DFT results

According to HSEsol, Pd4Te5S3 (space group R3) has a theoretical energy band gap of 0.0 eV.
According to BLYP, In3GaSb2N2 (space group Pm, No. 6) has a theoretical energy band gap of 0.0 eV.
According to PBE+D3(BJ), a two-dimensional structure of MgAl2S4 (space group R-3m, No. 166) (1 layer) has a theoretical energy band gap of 2.1 eV. In experiments on MgAl2S4 (Pnma), the optical gap is 4.33 eV (at 13 K, by optical absorption, on a single crystal).
At the HSE06@PBE level, In2GaAlAs3P (space group Pmm2) shows a theoretical energy band gap of 0.9 eV.
According to DFT-r2SCAN, NiAl5(001) surface (space group P2/m, No. 10) (6.5 Å film) has a theoretical energy band gap of 0.0 eV.
At the r2SCAN+D3(BJ) level, Al2AsSb (space group P-4m2, No. 115) shows a theoretical energy band gap of 1.0 eV.
At the HSE06@PBE level, K4ZnP2(11-20) surface (space group R-3m, No. 166) (14.1 Å film) shows a theoretical energy band gap of 1.1 eV.
According to RPBE, the (001) surface of PbBi (space group Fm-3m) (12.8 Å film) has a theoretical energy band gap of 0.0 eV.
According to DFT-PBE, Be3La2P4 (space group P-6m2, No. 187) has a theoretical energy band gap of 0.0 eV.
According to DFT-r2SCAN, AlGa4AsSb4 (space group Cm, No. 8) has a theoretical energy band gap of 0.6 eV.
At the DFT-PBEsol level, the (100) surface of TaNb (space group P21/m) (8.4 Å film) shows a theoretical energy band gap of 0.0 eV.
According to DFT-PBEsol, monoclinic Ga2O3 has a theoretical energy band gap of 2.2 eV. When it is measured, the band gap is 4.8 eV.
According to DFT-PBEsol, rock-salt LaSb(110) surface (9.1 Å film) has a theoretical energy band gap of 0.0 eV. In the lab, bulk LaSb (NaCl type, Fm-3m) shows a band gap of 0 eV (a metal, no gap).
According to DFT (LDA), Na3BSe2S (space group Cc) has a theoretical energy band gap of 2.0 eV.
According to DFT-r2SCAN, YScAlN3 (space group Imm2) has a theoretical energy band gap of 1.0 eV.
According to DFT-HSE06, Hf3TiO8 (space group C222) has a theoretical energy band gap of 4.6 eV.
At the WC level, Mg2CdZnO4(010) surface (space group Cm, No. 8) (5.1 Å film) shows a theoretical energy band gap of 1.7 eV.
At the PBE0@PBE level, the (010) surface of GeSiO4 (space group Pc) (10.2 Å film) shows a theoretical energy band gap of 6.2 eV.
At the DFT-HSE06 level, InGa3As3Sb (space group Cm, No. 8) shows a theoretical energy band gap of 0.7 eV.
At the HSE06@PBE level, H4PF (space group P63mc, No. 186) shows a theoretical energy band gap of 6.3 eV.
At the rSCAN level, monoclinic ZrO2 shows a theoretical energy band gap of 4.1 eV. When it is measured, the band gap is 5.5 eV.
According to DFT (LDA), monoclinic InSe has a theoretical energy band gap of 0.5 eV. Measurements on InSe (phase not stated) find a band gap of 1.25 eV.
According to DFT-HSE06, SiGe (space group Pmma, No. 51) has a theoretical energy band gap of 0.9 eV. In experiments on Si0.5Ge0.5 (alloy, amorphous), the optical gap is 1.45 eV (film, hydrogenated a-Si,Ge:H, about 50 at.% Ge, glow discharge, Tauc plot).
At the PBE+D3(BJ) level, a two-dimensional structure of Zn2NCl (space group R3m, No. 160) (1 layer) shows a theoretical energy band gap of 0.5 eV. In the lab, bulk Zn2NCl (Pna21) shows a band gap of 3.21 eV.
At the PBE+D2 level, rock-salt ScN (space group Fm-3m) shows a theoretical energy band gap of 0.0 eV. Experimentally, ScN (Fm-3m) has a band gap of 0.9 eV.
At the GLLB-SC level, TiGeO4 (space group Cmmm, No. 65) shows a theoretical energy band gap of 3.1 eV.
At the HSEsol level, the (010) surface of Sc3AlN4 (space group C2/m) (4.7 Å film) shows a theoretical energy band gap of 1.3 eV.
At the HSEsol level, a slab model of the (110) surface of InAs (about 9 Å thick) shows a theoretical energy band gap of 1.5 eV.
At the PBE+D3 level, CuInP2Se6 (space group P-31c, No. 163) shows a theoretical energy band gap of 0.2 eV.
According to DFT (LDA), Na3Pb2(110) surface (space group C2/m, No. 12) (15.2 Å film) has a theoretical energy band gap of 0.0 eV.
At the DFT-PBEsol level, Al3AsSb2(010) surface (space group Imm2, No. 44) (19.1 Å film) shows a theoretical energy band gap of 0.5 eV.
At the optB88-vdW level, Sr2HfZrO6(100) surface (space group I4/m, No. 87) (11.5 Å film) shows a theoretical energy band gap of 3.9 eV.